a (11-20)-oriented CuPt-ordered AlAs2Ga surface (10.2 Å film) was studied in HSE06@PBE, where its ionization energy equals 5.49 eV. PdSeTe [P3m1, no. 156] was studied in PBE, where its atomic volume equals 22.7 Å³/atom. Within PBEsol, CoPt3Si4 [Cm, no. 8] is found to have an E_f of -0.73 eV atom⁻¹. Within PBEsol, a B dopant on a C site (BC) in CNNb2 [Imm2, no. 44] (12.5% B) is found to have a density of states N(E) averaged over approximately EF ± 0.4 eV of 0.541 states/eV per atom. Within HSE06, FeSi-type RuSi [P213] (remark: doubtful: the step to a band edge, which was taken from another method's bands, may not hold here) is found to have a theoretical bandgap of 0.66 eV. In experiments on it, the band gap is 0.26 eV (electrical transport). Within PBEsol, a (100)-oriented Al2Cd surface [Immm, no. 71] (13.0 Å film) (remark: doubtful) is found to have a density of states N(E) averaged over approximately EF ± 0.2 eV of 0.378 states/eV per atom. Within PBE, a (100)-oriented Te8WZr surface [P422, no. 89] (13.2 Å film) is found to have a density of states N(E) averaged over approximately EF ± 0.2 eV of 0.578 states/eV per atom. Within PBE+D3(BJ), a 2D sheet of MoS3Se3W2 [Cm, no. 8] (1 layer) (remark: doubtful) is found to have an E_vac − E_CBM of 3.84 eV. Within r²SCAN+rVV10, a (100)-oriented PdPtSi surface [I-4m2, no. 119] (12.1 Å film) is found to have a density of states N(E) averaged over approximately EF ± 0.2 eV of 0.295 states/eV per atom. a (100)-oriented epsilon-Cu3Sn surface [Pmmn, no. 59] (6.4 Å film) was studied in PBEsol, where its work function φ equals 4.69 eV. Within PBE, the (010) surface of HfZrO4 [Pmmn] (5.4 Å film) is found to have an E_vac − E_CBM of 2.29 eV. CdO4SiZn [Imma, no. 74] was studied in r2SCAN, where its me* equals 0.30 m_e. B2GaN3 [Imm2, no. 44] was studied in r2SCAN, where its theoretical bandgap equals 3.40 eV. Within LDA, a 2D sheet of SSeSn (remark: doubtful) is found to have an ionization energy of 6.50 eV. A Cu dopant on a Be site (CuBe) in BeF2 [P6_222, no. 180] (1 in 9) was studied in PBEsol+D3(BJ), where its theoretical widest band gap in the vicinity of the Fermi level equals 4.767 eV and its theoretical highest occupied to lowest unoccupied eigenvalue gap equals 1.326 eV. Within HSE06@PBE, a N dopant on an O site (NO) (site 1 of 3) in Ge3HfO8 [Cmmm, no. 65] (12.5% N) is found to have a theoretical widest band gap in the vicinity of the Fermi level of 3.418 eV, a theoretical highest occupied to lowest unoccupied eigenvalue gap of 3.418 eV, a net magnetic moment of the simulation cell (spin only) of 1 Bohr magnetons and a maximum local spin moment of 0.324 Bohr magnetons. Within PBE, an O dopant on a N site (ON) in rock-salt NTi [Fm-3m, no. 225] (1 in 16) is found to have a substitutional energy of -1.67 eV. A C dopant on a N site (CN) in HfNZr [Pmn2_1, no. 31] (1 in 8) was studied in r2SCAN, where its density of states N(E) averaged over approximately EF ± 0.4 eV equals 0.421 states/eV per atom. A substitutional F impurity (FC) in a sheet of C (1 in 32) was studied in PBE, where its work function φ equals 4.83 eV. BrCs4N [P-43m, no. 215] was studied in r2SCAN, where its theoretical bandgap equals 0.00 eV. a (11-20)-oriented CdInO4Sc surface [R3m, no. 160] (6.8 Å film) was studied in PBE (remark: doubtful: it includes the strain energy of another functional's geometry), where its surface energy equals 1.01 J m⁻². Within HSE06@PBE, a 2D sheet of InS [P6_3/mmc, no. 194] (4 layers) is found to have an ionization energy of 6.35 eV. A N dopant on an O site (NO) in B1 MgO (1 in 27) was studied in PBE, where its cell parameter a equals 4.255 angstrom, its ⟨d⟩ from the doped site to its 6 NNs equals 2.143 angstrom and its volume change per atom equals 0.584 %. 2H-S2W [P6_3/mmc, no. 194] (under +3% of biaxial strain in the (0001) plane) was studied in GFN1-xTB (tight binding), where its theoretical widest band gap in the vicinity of the Fermi level equals 1.515 eV and its theoretical highest occupied to lowest unoccupied eigenvalue gap equals 1.515 eV. Experimentally, unstrained S2W (P63/mmc) has a band gap of 1.4 eV (bulk, indirect). Within PBE, GaSc3SeTe5 [Pm, no. 6] is found to have an E_f of -1.02 eV atom⁻¹. Within PBE, Sc2SeTe2 [P-6m2, no. 187] is found to have a cell parameter a of 4.363 angstrom and a unit-cell edge length c of 9.369 angstrom. Cl8Li4MnNa2 [I4/mmm, no. 139] was studied in HSE06 (remark: doubtful: it includes the strain energy of another functional's geometry), where its mixing energy relative to Na6MnCl8 and Li6MnCl8 in the Fm-3m structure equals 25.23 meV per atom. Within PBEsol, a (11-20)-oriented AlAsIn4P4 surface [R3m, no. 160] (6.2 Å film) is found to have an ionization energy of 5.28 eV. Within PBEsol, orthorhombic B4Fe is found to have a cell parameter a of 4.479 angstrom, a lattice parameter b of 5.274 angstrom, a unit-cell edge length c of 2.992 angstrom, a ρ of 4.655 g/cm^3, an average nearest-neighbor distance ⟨dNN⟩ of 1.760 angstrom and a shortest interatomic distance of 1.702 angstrom. In the lab, B4Fe (Pnnm) shows a = 4.579, b = 5.298, c = 2.999 Å (orthorhombic Pnnm, single crystal X-ray diffraction, on the paper's own axes). a (100)-oriented o-HfO2 surface [Pca2_1, no. 29] (7.8 Å film) was studied in MACE-MPA-0 (machine-learned potential) (remark: doubtful: the cells may differ in a second way, such as a distortion that only some of them made, so their differences needn't come from the stated change), where its surface energy equals 1.04 J m⁻². A Cu dopant on a Mn site (CuMn) (3-fold site) in iseite (Mn2Mo3O8) (1 in 4) was studied in PBEsol (remark: not the ground state), where its volume change per atom equals -0.947 %. S4Te4V3W [P3m1, no. 156] was studied in PBE, where its density of states N(E) averaged over approximately EF ± 0.4 eV equals 0.529 states/eV per atom, its spin polarisation near the Fermi level equals -27.65 % and its maximum local spin moment equals 0.852 Bohr magnetons.